Simulation summary

La2FeAlO6 in R-3, +1.6% biaxial strain in the (0001) plane, other dimensions held / DFT (PBE) / total magnetic moment per atom 0.50 μB per atom
BaLu2Co2O7 in C2/m / PBE+U / total magnetic moment per atom 0.33 μB per atom
CuIn2SnO6 in P-6m2, at 20 GPa / DFT (r2SCAN) / total magnetic moment per atom 0.12 μB per atom
NiTmAs in F4̄3m, #216, on the lattice of TmNiSb / WC (remark: doubtful: the cells may be in different spin or electronic states, so their differences needn't come from the stated change) / total magnetic moment per atom 0.58 μB per atom
HfCoF₆ in Cmme, #67 / DFT (r2SCAN) / total magnetic moment per atom 0.00 μB per atom
Co₅N₈ in F4̄3m, #216, on the lattice of Co5O8 / DFT-LDA / total magnetic moment per atom 0.03 μB per atom
RuSrNO₂ in P4/mmm, #123 / DFT (PBEsol) / total magnetic moment per atom 0.09 μB per atom
VHgNa₄O₅ in Cmcm, #63 / DFT (r2SCAN) / total magnetic moment per atom 0.00 μB per atom
RuCdSrO₄ in I4mm, #107 / hybrid DFT (HSE06) (remark: doubtful) / total magnetic moment per atom 0.29 μB per atom
Mn₂SrAs₂ in P3̄m1, #164, spins ferromagnetic / DFT (PBEsol) / total magnetic moment per atom 0.94 μB per atom
VGaCGe in P3m1, #156, at 1.5 GPa / DFT-LDA (remark: doubtful) / total magnetic moment per atom 0.17 μB per atom
Al₂CuCo in P4/mmm, #123, +0.75% uniaxial strain along [100] / AM05 / total magnetic moment per atom 0.06 μB per atom
B2 FeCo in Pm3̄m, #221, +1% uniaxial strain along [111] / WC / total magnetic moment per atom 2.22 μB per atom; vs expt.: FeCo (Pm-3m): net moment 2.42 μB/atom (at room temperature, by vibrating sample magnetometry, on an annealed powder)
ScCuRbN₂ in P4̄m2, #115, +2% uniaxial strain along [100] / DFT (PBEsol) / total magnetic moment per atom 0.00 μB per atom
OsNiSr₂O₆ in P4/mmm, #123 / DFT (PBE) / total magnetic moment per atom 0.35 μB per atom
CoCdBr₄, ultrathin sheet / hybrid DFT (HSE06) / total magnetic moment per atom 0.50 μB per atom
SnFe₃ in Fm3̄m, #225 / DFT (PBEsol) / total magnetic moment per atom 1.63 μB per atom; vs expt.: SnFe3 (P63/mmc): saturation moment per atom 1.7 μB (single crystal, 2 K, SQUID magnetometry)
TaRuBa₂O₆ in P4/mmm, #123, +1% biaxial strain in the (001) plane / DFT (PBE) / total magnetic moment per atom 0.12 μB per atom
La2NiSnO6 in P4/mmm / DFT-LDA / total magnetic moment per atom 0.07 μB per atom
TiCuAg₂ in P4/mmm, #123, at 16 GPa / DFT (PBEsol) / total magnetic moment per atom 0.44 μB per atom
HgRu₃C in Pm3̄m, #221 / DFT (PBEsol) (remark: doubtful) / total magnetic moment per atom 0.00 μB per atom
FeMnBa₂F₈ in P2₁/m, #11 / PBE+U / total magnetic moment per atom 0.08 μB per atom
Ga₆Co₇Mn₂La₃ in Cmmm, #65 / DFT (PBE) / total magnetic moment per atom 0.42 μB per atom
Cu₄Ni₄Nb₅ in I4/m, #87 / DFT (PBE) / total magnetic moment per atom 0.00 μB per atom